## beta-ZrSi [Cmcm]
WC results
atomic volume: 17.4 Å3/atom
lab value: volume 17.49 Å³/atom (diffraction)

## W5Ti3 [P-4m2]
HISS results
atomic volume: 16.0 Å3/atom

## GaNY₃ [Pm3̄m, cubic], ε_[001] = +0.8%, uniaxial
r2SCAN-L results
atomic volume: 21.2 Å3/atom

## Al₄InSb₅ [I4̄, tetragonal]
HSE06 results
atomic volume: 30.4 Å3/atom

## As₂Ga₃P [I4̄m2, tetragonal]
r2SCAN+D3(BJ)-ATM results
atomic volume: 21.6 Å3/atom

## CdOTe₂Zn₂ [Imm2, orthorhombic]
SevenNet-l3i5 (machine-learned potential) results
remark: doubtful: it relaxed to a cell whose proportions differ from the given one's by over 8%
atomic volume: 24.3 Å3/atom

## Mg6SeO5 [P31m]
BLYP results
atomic volume: 14.5 Å3/atom

## Sb₄Se₃ [R3̄m, rhombohedral], ε_[11̄00] = -1%, uniaxial
MACE-MPA-0+D3(BJ) (machine-learned potential) results
atomic volume: 27.1 Å3/atom

## C₄Si₃Ti [P4̄m2, tetragonal]
GFN1-xTB (tight binding) results
atomic volume: 11.3 Å3/atom

## t-O₂Zr
PET-MAD-S 1.6+D3(BJ) (machine-learned potential) results
atomic volume: 11.2 Å3/atom
lab value: volume 11.13 Å³/atom (diffraction)

## InMgNiRh [F4̄3m, cubic]
rVV10 results
atomic volume: 15.8 Å3/atom

## I₆NaRb₂Tl [R3̄, rhombohedral]
vdW-DF3-opt1 results
atomic volume: 41.4 Å3/atom

## Ni₂TiWZn₂ [P3̄m1, trigonal]
SevenNet-0 (machine-learned potential) results
atomic volume: 13.5 Å3/atom

## MgMn4Se2Te3 [I-4m2]
PBEsol results
atomic volume: 28.2 Å3/atom

## AsGa₃In₂P₄ [Imm2, orthorhombic]
r2SCAN results
atomic volume: 22.8 Å3/atom

## O₃SiZn [Ibam, orthorhombic]
r2SCAN results
atomic volume: 13.9 Å3/atom
lab value: O3SiZn (C2/c): volume 11.05 Å³/atom (diffraction)

## CCaMnO₆Si [R3, rhombohedral]
r2SCAN+rVV10 results
atomic volume: 11.8 Å3/atom

## PbSc2RuO6 [R3], +1% biaxial strain in the (0001) plane
PBEsol results
atomic volume: 12.6 Å3/atom

## BaGaMg [P4/nmm, tetragonal]
MACE-MPA-0 (machine-learned potential) results
atomic volume: 31.7 Å3/atom

## Ba₂CaSi₆ [R3̄, rhombohedral]
LDA results
atomic volume: 22.9 Å3/atom

## Ge₂MgO₅Zn₂ [R3m, rhombohedral]
r2SCAN results
atomic volume: 13.8 Å3/atom

## Cd₂Hg₂MgSe₅ [R3m, rhombohedral]
PET-OMat-S (machine-learned potential) results
atomic volume: 29.6 Å3/atom

## In3GaSe4 [R3m], +3% biaxial strain in the (0001) plane
HSE06+D3(BJ) results
atomic volume: 28.0 Å3/atom

## 2H-S₂Ta, ε_[11̄00] = -1.5%, uniaxial
HSE06+D3(BJ) results
atomic volume: 17.8 Å3/atom
lab value: unstrained S2Ta (P63/mmc): volume 19.18 Å³/atom (diffraction)

## Ca₂LaO₆Ta [C2/m, monoclinic]
r2SCAN results
atomic volume: 14.3 Å3/atom

## AsLi₂PSr₂ [P6̄m2, hexagonal]
r2SCAN results
atomic volume: 23.0 Å3/atom

## Ge₃Pt₆Si [C2/m, monoclinic]
PBEsol results
atomic volume: 15.6 Å3/atom

## HfS₈Ti₂Zr [P3m1, trigonal]
rVV10 results
atomic volume: 21.3 Å3/atom

## InS₃Sb [Cmc2₁, orthorhombic], ε_[010] = -2.4%, uniaxial
r2SCAN+D3(BJ)-ATM results
atomic volume: 23.4 Å3/atom

## Br₃H₂ISc₂ [P3m1, trigonal]
r2SCAN+D3(BJ) results
atomic volume: 20.4 Å3/atom

## Ca2AlSi [Amm2]
SCAN results
atomic volume: 25.8 Å3/atom

## Ca₃N₆W₂ [I4/mmm, tetragonal], (001) plane strained biaxially by -3.6%
PBEsol results
atomic volume: 12.8 Å3/atom